| crystal | symmetry | case | experiment | functional | remark | result |
|---|---|---|---|---|---|---|
| Sr2TiZrO6 | P4/mmm | - | - | MACE-MPA-0 (machine-learned potential) | - | volume 13.5 Å³ per atom |
| NaH | I4/mmm | neutral Na vacancy, under +0.5% of biaxial strain in the (001) plane, 32-atom cell | - | GGA-PBEsol | - | mean outward shift of the defect site's first shell of neighbours 0.165 Å; largest shift of a host atom 0.172 Å |
| GaLi₂PTe | - | slab cut parallel to the (110) plane, about 10 Å thick (on the ordered crystal's own axes) | - | GGA-PBEsol | - | lattice constant a 5.045 Å; lattice constant b 7.684 Å; mean distance to the nearest neighbour 2.511 Å; height between the outermost atoms 7.823 Å |
| orthorhombic Sc₃Y₂N₅ | Immm, No. 71 | - | - | GGA-PBEsol | - | shear modulus (Hill average) 143.6 GPa; Young's modulus (Hill average) 344.8 GPa |
| A-type yttrium oxide(112̄0) surface | P3̄m1, No. 164 | 5.5 Å film | Y2O3 (Ia-3): electron affinity = 1.84 eV | HSE06@PBE | - | electron affinity 1.41 eV |
| cubic VGaSr₂O₆ | Fm3̄m, No. 225 | neutral vanadium vacancy (Vac(V)), 40-atom cell, from the pure elements | - | LDA | doubtful: it includes the strain energy of another functional's geometry | formation energy 15.18 eV |
| MgHgZn3S5 | Cm | neutral Zn vacancy (site 3 of 3), 30-atom cell | - | vdW-DF-C09 | doubtful: the moment doesn't fit the electron count, so bands are partly filled on this k-mesh | net spin moment of the cell 0.990 μB; largest spin moment on one atom 0.284 μB |
| orthorhombic TiZrGe₂(010) surface | Amm2, No. 38 | 5.8 Å film | - | LDA | - | surface energy 1.85 J/m² |
| CdI2-type FeBr2 | P-3m1 | sheet, 1 layer | - | GGA-PBEsol | - | theoretical band gap 0.00 eV |
| MgO | Fm-3m | (001) surface, 17.0 Å film | MgO (rocksalt, Fm-3m): electron affinity = 0.85 eV (300 K) | LDA | - | electron affinity 1.67 eV |
| tetragonal ZrSi₅N₈ | I4̄, No. 82 | neutral Si vacancy (V(Si)) (site 1 of 2), 28-atom cell | - | r²SCAN | - | mean outward shift of the defect site's first shell of neighbours -0.105 Å; largest shift of a host atom 0.850 Å |
| orthorhombic In₄As₃Sb | Amm2, No. 38 | - | - | GGA-PBEsol | - | theoretical gap between filled and empty levels 0.000 eV |
| orthorhombic CuGaS₂ (copper gallium sulfide) | Pmn2₁, No. 31 | substitutional Br on the S site (Br(S)) (next to 1 Cu and 3 Ga), 1 in 16 | - | PBE+D3(BJ) | - | lattice constant a 3.875 Å; lattice constant b 7.518 Å; lattice constant c 5.275 Å; mean distance from the doped site to its 4 nearest neighbours 2.722 Å; change in volume per atom 2.907 % |
| NaLuO2 | I41/amd | (001) surface, 7.5 Å film | - | GGA-PBE | - | ionization potential 4.37 eV |
| hcp cobalt(0001) surface | P6₃/mmc, No. 194 | 6.0 Å film | work function = 5.1 eV (hcp, (0001) face, 300 K, photoemission) | GGA-PBE | - | work function 4.97 eV |
| InSbSTe2 | R3m | sheet, 2 layers | - | revPBE+D3 | doubtful | work function 5.47 eV |
| Ru2GeSi | P21 | - | - | GGA-PBEsol | - | shear modulus (Hill average) 98.75 GPa; Young's modulus (Hill average) 256.4 GPa |
| orthorhombic Zr₃HfO₈ | Pmm2, No. 25 | neutral O vacancy (V(O)) (site 5 of 6), 24-atom cell | - | GGA-PBEsol | - | theoretical widest gap near the Fermi level 2.500 eV; theoretical gap between filled and empty levels 0.954 eV |
| half-Heusler yttrium platinum antimonide | - | neutral Sb antisite on the Y site (Sb(Y)), 24-atom cell, from the pure elements | - | GGA-PBE | doubtful: it includes the strain energy of another functional's geometry | formation energy 3.45 eV |
| CdHgTe2 | - | (11-20) film, about 9 Å thick ({110} on the underlying cubic axes), with Se for the outermost Te | - | GGA-PBE | - | electron affinity 4.55 eV |
| orthorhombic Pt₂PdNi₃Si₃ | Amm2, No. 38 | - | - | WC | - | theoretical band gap 0.00 eV |
| MnFe2Ni9 | P4/mmm | Au substituting for Ni (site 2 of 4), 5.56% Au | - | GGA-PBE | - | density of states within about 0.4 eV of the Fermi level 0.722 states/eV per atom; spin polarisation near the Fermi level -44.32 %; net spin moment of the cell 29.33 μB; largest spin moment on one atom 3.343 μB |
| monoclinic ZrHfSe₂Te₂ | P2/m, No. 10 | 2D sheet, 2 layers | - | PBE+D3(BJ) | - | mean distance to the nearest neighbour 2.742 Å; height between the outermost atoms 10.24 Å; mean spacing of the layers 6.456 Å |
| MgSiO3 | C2/m | - | - | LDA | doubtful | hole mass (harmonic mean over directions) 8.117 m_e |